HSE06 predicts that trigonal Ga5InAs6 (P3m1) has a calculated VBM–CBM gap of 0.89 eV.

PBEsol predicts that BaMoP2O8 (C2/m) (-1% uniaxial strain along [001]) has a calculated VBM–CBM gap of 0.00 eV.

optB88-vdW gives trigonal Si2SbAsTe5 (P3m1) (remark: doubtful: the k-points may have missed a band edge, or a crossing of bands) a calculated VBM–CBM gap of 0.21 eV.

AM05 gives orthorhombic Mo3ReS8 (Pmm2) (ε_[100] = +3%, uniaxial) a calculated VBM–CBM gap of 0.00 eV.

HSE06@PBE predicts that monoclinic Ge2HfN4 (Pm) ((010) in-plane biaxial strain of +4.5%) has a calculated VBM–CBM gap of 2.20 eV.

SCAN gives CoPtMnNi (P4mm) a calculated VBM–CBM gap of 0.00 eV.

PBE predicts that tetragonal B2Te5 (I4/m) has a calculated VBM–CBM gap of 1.06 eV.

PBEsol predicts that monoclinic In4GaYN6 (Cm) has a calculated VBM–CBM gap of 0.64 eV.

PBEsol gives tetragonal Ge2Si (I-4m2) ((110) in-plane biaxial strain of +1%) a calculated VBM–CBM gap of 0.31 eV.

PBEsol predicts that Fe2CoNi (Fm-3m) (at 3 GPa) has a calculated VBM–CBM gap of 0.00 eV.

HSE06 gives B4NPAs2 (Pmm2) (at 6 GPa) a calculated VBM–CBM gap of 0.00 eV.

PBE predicts that monoclinic potassium hexachlorotitanate (P2_1/c) (at the lattice parameters of K2SnCl6) has a calculated VBM–CBM gap of 2.28 eV.

PBEsol predicts that Mg2AsI (R3m) (-3% uniaxial strain along [11-20]) has a calculated VBM–CBM gap of 0.52 eV.

rSCAN gives LaAgO3 (Pm-3m) (at 5 GPa) a calculated VBM–CBM gap of 0.00 eV.

WC predicts that tetragonal NbTiO4 (P4/mmm) has a calculated VBM–CBM gap of 0.00 eV.

HSE06 predicts that RbNiCl3 (P63/mmc) (-1% biaxial strain in the (0001) plane) has a calculated VBM–CBM gap of 3.94 eV.

PBE gives orthorhombic TiTaW2 (Cmm2) a calculated VBM–CBM gap of 0.00 eV.

HSE06@PBE gives monoclinic ordered InBr0.5I0.5 (Cm) ((001) plane strained biaxially by +2%, remaining dimensions unchanged) a calculated VBM–CBM gap of 1.07 eV.

AM05+U predicts that thortveitite-type zinc pyrovanadate has a calculated VBM–CBM gap of 2.34 eV.

r2SCAN gives tetragonal GeSb2Se4 (I-4m2) (at a pressure of 8 GPa) a calculated VBM–CBM gap of 0.00 eV.

PBE gives monoclinic Pt2CuAl5 (Pm) a calculated VBM–CBM gap of 0.00 eV.

PBEsol predicts that tetragonal Ba2ScNbO6 (P4/mmm) has a calculated VBM–CBM gap of 0.48 eV.

PBE predicts that orthorhombic ordered Hf0.5Ti0.5O2 (Pmma) (Pmma ordering, 0% unlike pairs) has a calculated VBM–CBM gap of 3.44 eV. When Hf0.5Ti0.5O2 (orthorhombic, Pbcn) is measured, the optical gap is 3.42 eV (film, annealed, indirect allowed transition, XPS Hf:Ti 0.38:0.62, optical absorption).

HSE06@PBE predicts that cubic perovskite barium zirconate (starting from the Pm-3m structure) has a calculated VBM–CBM gap of 5.05 eV. Experimentally, it has a band gap of 4.76 eV (cubic perovskite, UV-visible transmittance).